Calculated properties

PET-OMat-S (machine-learned potential) run on Hf4Ti3C2N5 [R3m, no. 160] finished: energy of formation = -1.57 eV per atom
HSE06 run on Ir2AgZn9 [P4/mmm], Ni substituting for Zn (site 1 of 4), 1 in 36 finished: density of states within about 0.4 eV of the Fermi level = 0.232 states/eV per atom
HISS run on Ti4Ru5Sn [P4/mmm, no. 123], (1 0 1) surface, 9.0 Å film finished: calculated band gap = 0.00 eV
HSE06 run on AuCu2GaTe4 [I-42m, no. 121], neutral Au_i defect, 32-atom cell, from the pure elements (remark: doubtful: it includes the strain energy of another functional's geometry) finished: defect formation energy = -0.03 eV
PBEsol run on CaIrAl4Si2 [P4/mmm, no. 123], In_Si defect, 1 in 8 finished: density of states within about 0.4 eV of the Fermi level = 0.236 states/eV per atom
PET-OMAD-S (machine-learned potential) run on Ga2AlTe4 [I-42m] finished: elastic constant C44 = 15.76 GPa, highest zone-centre vibration of the computed cell = 300.6 cm⁻¹, Poisson's ratio (Hill average) = 0.312, longitudinal speed of sound in a polycrystal = 2.659 km/s, transverse speed of sound in a polycrystal = 1.390 km/s, elastic Debye temperature = 147.2 K
SCAN+rVV10 run on Al6BP7 [R3m, no. 160], neutral V_P defect (site 4 of 7), 56-atom cell, from the pure elements (remark: doubtful: it includes the strain energy of another functional's geometry) finished: defect formation energy = 4.46 eV
r2SCAN run on Sc3Ru2PdIn3 [P-62m, no. 189], (10-10) surface, 13.2 Å film finished: work function = 3.81 eV
r2SCAN run on Ba6Zn2HgIn3 [Immm, no. 71] finished: calculated band gap = 0.00 eV
HSE06 run on TiWP2 [P-3m1, no. 164], (11-20) surface, 11.2 Å film finished: density of states within about 0.2 eV of the Fermi level = 0.437 states/eV per atom
HSEsol run on Hf2S2SeTe [Pm, no. 6], free-standing 2D crystal, 1 layer finished: calculated smallest direct gap = 0.611 eV
PBEsol run on USiSe [I4/mmm, no. 139], (1 0 0) surface, 7.7 Å film finished: density of states within about 0.2 eV of the Fermi level = 1.929 states/eV per atom, spin polarisation near the Fermi level = 79.30 %, largest spin moment on one atom = 1.927 μB
r2SCAN run on BaSn2Ge2 [I4/mmm, no. 139], (1 0 0) surface, 4.9 Å film finished: mean distance to the nearest neighbour = 2.960 Å, distance between the film's outermost nuclei = 2.459 Å, shortest distance between two atoms = 2.719 Å
rVV10 run on PbO2 [Pnma, no. 62], Pt_Pb defect, 1 in 8 (remark: doubtful: the average over energy may be far from the value at the Fermi level itself, and can even change the other way) finished: density of states within about 0.4 eV of the Fermi level = 0.281 states/eV per atom
PBEsol run on baryte-type CsMnO4 finished: volume = 18.8 Å³ per atom [experimental value: volume 19.32 Å³/atom (diffraction)]
BEEF-vdW run on La5Pd2Ga [Fmmm, no. 69], neutral V_La defect (14-fold site), 32-atom cell, from the pure elements (remark: doubtful: it includes the strain energy of another functional's geometry) finished: defect formation energy = 0.89 eV
r2SCAN+SOC run on RbCuF3 [Cmmm, no. 65], Na_Rb defect, 1 in 6 finished: density of states within about 0.4 eV of the Fermi level = 0.306 states/eV per atom
HSE12 run on Ti3ZnAl [Cmcm], (010) surface, 10.3 Å film finished: density of states within about 0.2 eV of the Fermi level = 0.842 states/eV per atom
HSEsol run on InSbSTe2 [Pm, no. 6], free-standing 2D crystal, 1 layer finished: calculated band gap = 0.93 eV
PET-OMat-S (machine-learned potential) run on CaLa2Ag6 [P6/mmm, no. 191], (10-10) surface, 14.3 Å film finished: surface energy = 0.79 J/m²
LDA run on Al2Te5 [I4/m] finished: hole mass (harmonic mean over directions) = 0.362 m_e
HSEsol run on Ni2AuCu [P4mm], (110) surface, 7.7 Å film (remark: doubtful: it includes the strain energy of another functional's geometry) finished: surface energy = 1.12 J/m²
PET-OMat-S (machine-learned potential) run on Nb2WCrC2 [P4mm, no. 99], (1 1 0) surface, 11.1 Å film finished: surface energy = 1.93 J/m²
r2SCAN run on α-PbO [P4/nmm], Ag substituting for Pb, 6.25% Ag finished: net spin moment of the cell = 1 μB, largest spin moment on one atom = 0.405 μB